How well do first-principles methods describe C5H9Cl2N3 (P21/c)?

Volume. Calculations give 10.09 Å³/atom with r2SCAN+rVV10. In the lab it is 10.66 Å³/atom (296 K, diffraction) and 10.50 Å³/atom (296 K, diffraction).